Calculated properties

orthorhombic molybdenum mononitride [Pnma] was studied in a learned potential, on a structure that the potential relaxed and DFT didn't, where its volume by a learned potential, on a structure that it relaxed and DFT didn't equals 9.90 Å³ per atom, its formation energy by a learned potential, on a structure that it relaxed and DFT didn't equals -0.450 eV per atom and its energy above rivals by a learned potential, on a structure that it relaxed and DFT didn't equals -21 meV per atom. Experiment gives MoN (P63mc) a volume of 10.01 Å³/atom (diffraction). Experiment gives MoN (phase not stated) a formation enthalpy of -17 kcal/mol.
monoclinic Ti5Te6 [C2/m] was studied in r²SCAN+rVV10, where its volume equals 23.8 Å³ per atom.
Within r2SCAN, BaSr2As2 [P-3m1] is found to have a magnetic moment of 0.00 μB per atom.
monoclinic LaPtNbO6 [P2_1/c] was studied in r2SCAN, where its calculated band gap equals 1.76 eV.
triclinic TiNb2O5 [P-1] was studied in r²SCAN+U, where its largest atomic moment equals 0.58 μB, its magnetisation equals 0.00 T and its lead of parallel spins over the best other order equals -76 meV per magnetic atom.
Within r2SCAN, rhombohedral ScGaAl2O6 [R3] is found to have a calculated band gap of 5.30 eV.
Within r2SCAN, tetragonal MnHf2MoN2 [P4mm] is found to have a density of 11.76 g/cm³, an energy above competing phases of 107 meV/atom, a cohesive energy of 6.39 eV/atom and a states at Fermi level of 0.60 per eV per atom.
rhombohedral Li14Cu2Os7Ta9O48 [R3] was studied in r²SCAN+U, where its bulk modulus equals 162 GPa.
rhombohedral LiAl2O3F [R-3m] was studied in r2SCAN, where its calculated least direct gap equals 6.21 eV.
Within r²SCAN+rVV10, monoclinic Pb2ZrO5 [P2_1/m] is found to have a formation energy of -2.11 eV per atom.
Within r2SCAN, CaZn2O3 [Pmn21] is found to have a formation energy of -2.14 eV per atom.
the orthorhombic Zr3O(132) surface [Cmc2_1] was studied in PBEsol, where its surface energy equals 1.99 J/m².
Within HSE06, wurtzite indium(III) nitride [P6_3mc] is found to have a calculated least direct gap of 0.67 eV. When it is measured, the band gap is 0.69 eV (wurtzite, 0 K).
monoclinic Ga2HfO3 [C2/m] was studied in r2SCAN, where its magnetic moment equals 0.00 μB per atom.
orthorhombic Sr2Y2O5 [Pbam] was studied in r2SCAN, where its density equals 5.15 g/cm³, its energy above competing phases equals 37 meV/atom and its cohesive energy equals 6.34 eV/atom.
CoTa2S6 [P-1] was studied in r²SCAN+rVV10, where its density equals 5.77 g/cm³, its energy above competing phases equals 36 meV/atom and its cohesive energy equals 5.40 eV/atom.